First-principles data

Mg2CuGaSe4 (space group I-4) by MACE-MPA-0+D3(BJ) (machine-learned potential) => E_f -0.83 eV/atom
Pd2CuSn4 intermetallic (space group R-3m), +1% biaxial strain in the (11-20) plane by DFT-r2SCAN => electronic density of states near the Fermi level (within about 0.2 eV) 0.359 states/eV per atom, strain energy E_s 1.449 meV/atom, average in-plane normal stress (+ tensile, − compressive) 1.099 GPa
UIrPb2 (space group Immm) by MS1 (remark: doubtful: it includes the strain energy of another functional's geometry) => E_f 0.21 eV/atom
Ba3Bi2 intermetallic (space group R-3c) by DFT-PBEsol => E_f -0.87 eV/atom
wurtz-stannite AgCd2GaS4, -3% biaxial strain in the (001) plane by DFT-PBEsol => reciprocal of the direction-averaged inverse hole effective mass 0.372 m_e, strain energy E_s 13.90 meV/atom, average in-plane normal stress (+ tensile, − compressive) -3.109 GPa
Co4Au5 intermetallic (space group I4/mmm) by DFT-r2SCAN (remark: doubtful: it includes the strain energy of another functional's geometry) => E_f 0.20 eV/atom
Ca4P2BrI (space group R-3m) by DFT-PBEsol => E_f -1.57 eV/atom
BeAg2GeSe4 (space group Fmm2) by MS-PBEl (remark: doubtful: it includes the strain energy of another functional's geometry) => energy relative to the I-4 ordering 54.69 meV/atom
chromium cobalt sulfide (CrCo3S4) (space group P-43m), +2% biaxial strain in the (001) plane by DFT-PBEsol => volume per atom 16.5 A^3/atom
Lu4BiSbS4 (space group P4/mmm) by DFT-PBEsol (remark: doubtful) => electronic density of states near the Fermi level (within about 0.2 eV) 0.522 states/eV per atom
Cu4BeZnGe2Se6Te2 (space group Pm), +1.6% biaxial strain in the (001) plane by DFT-r2SCAN => cell length a 7.056 Å, unit-cell edge length b 8.002 Å, c-axis lattice parameter 6.916 Å, density 5.466 g/cm3, mean nearest-neighbour (NN) spacing 2.407 Å, minimum distance from Cu to its nearest neighbors 2.408 Å
Sr2In6Pb intermetallic (space group P-3m1) by MACE-MPA-0 (machine-learned potential) => second-order elastic constant C44 4.44 GPa, VRH Poisson's ratio 0.441, isotropic aggregate V_P 2.304 km s⁻¹, transverse elastic wave velocity in the polycrystal 0.749 km s⁻¹, Debye temperature (elastic) 80.98 K
CuCl2, sheet, -2.4% uniaxial strain in its plane, at right angles to a shortest lattice vector by DFT (LDA) => calculated band gap E_g 0.00 eV
ferrous sulfide (space group P-6m2) by DFT-PBEsol (remark: not the ground state) => volume per atom 12.7 A^3/atom [experimental value: FeS (P-62c): volume 15.08 Å³/atom (294 K, diffraction)]
RbNiO6I (space group P312), at 6 GPa by DFT-r2SCAN (remark: doubtful: two programs disagree under PBEsol) => median optical transition energy E_med 4.577 eV
Rb2SnH5F (space group I4mm), +2.25% uniaxial strain along [100], other dimensions held by DFT-PBEsol => calculated direct gap E_g,dir 2.078 eV
lithium silver tantalum selenide (LiAg2TaSe4) (space group P-42m) by PET-OMat-S (machine-learned potential) => E_f -0.66 eV/atom
MoCo4Al5 intermetallic (space group P4/mmm), -2% biaxial strain in the (100) plane by DFT-PBEsol => strain energy E_s 6.950 meV/atom, average in-plane normal stress (+ tensile, − compressive) -4.439 GPa
Co3Rh5 intermetallic (space group P4/mmm) by PBEsol+DMFT => long-time d-shell moment in the paramagnet (maximum over sites) 0.824 μB, highest instantaneous on-site magnetic moment of the d electrons 1.700 μB, quasiparticle mass enhancement 1.831
PbZn3SSe3 (space group P3m1) by PET-OMAD-S (machine-learned potential) => E_f -0.55 eV/atom
AgBSi4N4 (space group P-43m) by rMGGAC => calculated direct gap E_g,dir 1.423 eV
arsenic selenide (space group C2/m), -2% uniaxial strain along [010] by PBE0 => calculated band gap E_g 1.64 eV [experimental value: unstrained As2Se3 (amorphous): optical gap 1.76 eV (298 K, Tauc gap)]
InGaSbAs (space group Pm) by DFT (LDA) => volume per atom 27.7 A^3/atom
lanthanum lutetium indium oxide (La2Lu2In2O) (space group I4/mmm) by MACE-MPA-0 (machine-learned potential) => Voigt–Reuss–Hill shear modulus 28.98 GPa, Young's modulus (Voigt–Reuss–Hill average) 74.53 GPa, second-order elastic constant C11 94.39 GPa, second-order elastic constant C12 51.37 GPa, second-order elastic constant C13 34.91 GPa, second-order elastic constant C33 92.36 GPa
CaCu4In intermetallic (space group F-43m), at 4 GPa by WC => electronic density of states near the Fermi level (within about 0.2 eV) 0.449 states/eV per atom
Zr2Sn intermetallic (space group I4/mcm) by OFR2 => volume per atom 22.5 A^3/atom
Sn2Si4GeC (space group Pm) by DFT-r2SCAN => minimum distance from Si to its nearest neighbors 1.936 Å, maximum distance from Si to its first-shell neighbors 2.634 Å
tin magnesium sulfide (SnMg2S3) (space group P3m1) by DFT-PBEsol => reciprocal of the direction-averaged inverse hole effective mass 1.057 m_e
TiRh2Al5 (space group Cm) by DFT-r2SCAN => volume per atom 14.8 A^3/atom
magnesium mercury zinc sulfide (Mg3HgZn2S6) (space group P1), Cm order with 33% unlike pairs by evGW@r2SCAN => calculated band gap E_g 3.49 eV
NaBrF2 (space group R-3m) by PBEsol+D3 => volume per atom 18.0 A^3/atom
C6H12N2O4 (space group P-1) by r2SCAN+rVV10 => median optical transition energy E_med 12.08 eV